Calculated properties

Q: What does DFT-HSE06 give for hexagonal ordered W0.75Mo0.25SeS (P-6m2)?
A: The theoretical VBM–CBM gap is 1.21 eV.

Task: estimate the DFT-HSE06 result for monoclinic Ba3NCl3 (C2/m).
Answer: theoretical VBM–CBM gap 2.62 eV

Q: What does DFT-r2SCAN give for HfCu4Zn (F-43m)?
A: The theoretical VBM–CBM gap is 0.00 eV.

Q: What does DFT-HSE06 give for BaNi2(AsO4)2 (R-3)?
A: The theoretical VBM–CBM gap is 4.89 eV.

Q: What does DFT-r2SCAN give for hexagonal Ti3CuAl3Ge2 (P-62m)?
A: The theoretical VBM–CBM gap is 0.00 eV.

Q: What does DFT-HSE06 give for gamma-BiB3O6?
A: The theoretical VBM–CBM gap is 4.94 eV.
Measurements on BiB3O6 (C2) find a band gap of 4.55 eV (single crystal).

Task: estimate the DFT-HSE06 result for Li3SrCuN2 (I41md).
Answer: theoretical VBM–CBM gap 1.34 eV

Q: What does GW (G₀W₀@r2SCAN) give for orthorhombic Cd2ZnTe2Se (Cmc21)?
A: The theoretical VBM–CBM gap is 2.00 eV.

Task: estimate the DFT-HSE06 result for orthorhombic K2BaCu(NO2)6 (Fmmm).
Answer: theoretical VBM–CBM gap 2.70 eV

Q: What does DFT-HSE06 give for monoclinic Li4Cr3VO8 (P2/m)?
A: The theoretical VBM–CBM gap is 3.12 eV.

Q: What does DFT-HSE06 give for Ag2BiF6 (C2/m)?
A: The theoretical VBM–CBM gap is 0.81 eV.

Task: estimate the GW (G₀W₀@r2SCAN) result for pyrochlore Ca2Sb2O7.
Answer: theoretical VBM–CBM gap 2.22 eV
When Ca2Sb2O7 (weberite, Imma) is measured, the band gap is 3.9 eV.

Q: What does DFT-HSE06 give for Cm2GeBr2 (P-3m1)?
A: The theoretical VBM–CBM gap is 0.53 eV.

Task: estimate the DFT-HSE06 result for triclinic C12H15Cl3 (P-1).
Answer: theoretical VBM–CBM gap 4.34 eV

Q: What does DFT-HSE06 give for CrP4O12 (P-1)?
A: The theoretical VBM–CBM gap is 1.42 eV.

Task: estimate the DFT-HSE06 result for rhombohedral Nd7AsBr12 (R-3) (remark: 4f levels left out).
Answer: theoretical VBM–CBM gap 0.00 eV

Task: estimate the DFT-HSE06 result for rhombohedral Bi2GeTe4 (R-3m).
Answer: theoretical VBM–CBM gap 1.00 eV
Experiment gives it a band gap of 0.2 eV (0 K).

Q: What does DFT-r2SCAN give for monoclinic NbMnNi4 (C2/m)?
A: The theoretical VBM–CBM gap is 0.00 eV.

Task: estimate the DFT-HSE06 result for monoclinic CoTeO4 (P2/m).
Answer: theoretical VBM–CBM gap 2.28 eV
When CoTeO4 (dirutile-type monoclinic, P21/c) is measured, the band gap is 2.42 eV (optical absorption spectroscopy).

Task: estimate the DFT-HSE06 result for rhombohedral Na2TbInCl6 (R3) (remark: 4f levels left out).
Answer: theoretical VBM–CBM gap 4.60 eV

Q: What does DFT-HSE06 give for KAgScCl6 (C2)?
A: The theoretical VBM–CBM gap is 1.54 eV.

Task: estimate the DFT-r2SCAN result for rhombohedral Mg2GaAs (R-3m).
Answer: theoretical VBM–CBM gap 0.00 eV

Task: estimate the DFT-HSE06 result for orthorhombic Tl2Cd2(SO4)3.
Answer: theoretical VBM–CBM gap 5.99 eV

Task: estimate the DFT-HSE06 result for K3TlLa2O6 (C2/m).
Answer: theoretical VBM–CBM gap 3.24 eV

Q: What does DFT-HSE06 give for monoclinic GdScGe2O7 (C2)?
A: The theoretical VBM–CBM gap is 5.78 eV.

Task: estimate the DFT-HSE06 result for orthorhombic Fe6Ni5Pd (Cmmm).
Answer: theoretical VBM–CBM gap 0.00 eV

Q: What does r2SCAN+U give for orthorhombic Sr2CuRhO5 (Cmc21)?
A: The theoretical VBM–CBM gap is 0.29 eV.

Q: What does DFT-HSE06 give for Zn2VN3 (Cmc21)?
A: The theoretical VBM–CBM gap is 2.35 eV.
Experimentally, Zn2VN3 (alloy, P63mc) has a band gap of 2.15 eV (film, optical transmittance edge).

Task: estimate the DFT-r2SCAN result for tetragonal TlPaOS2 (P4/mmm).
Answer: theoretical VBM–CBM gap 1.62 eV

Task: estimate the DFT-HSE06 result for monoclinic Cs3CeSb2Te6 (C2/m).
Answer: theoretical VBM–CBM gap 1.98 eV

Task: estimate the DFT-HSE06 result for rhombohedral Sc3MoO6 (R-3).
Answer: theoretical VBM–CBM gap 3.12 eV

Task: estimate the DFT-r2SCAN result for tetragonal YCo4 (I4/mmm).
Answer: theoretical VBM–CBM gap 0.00 eV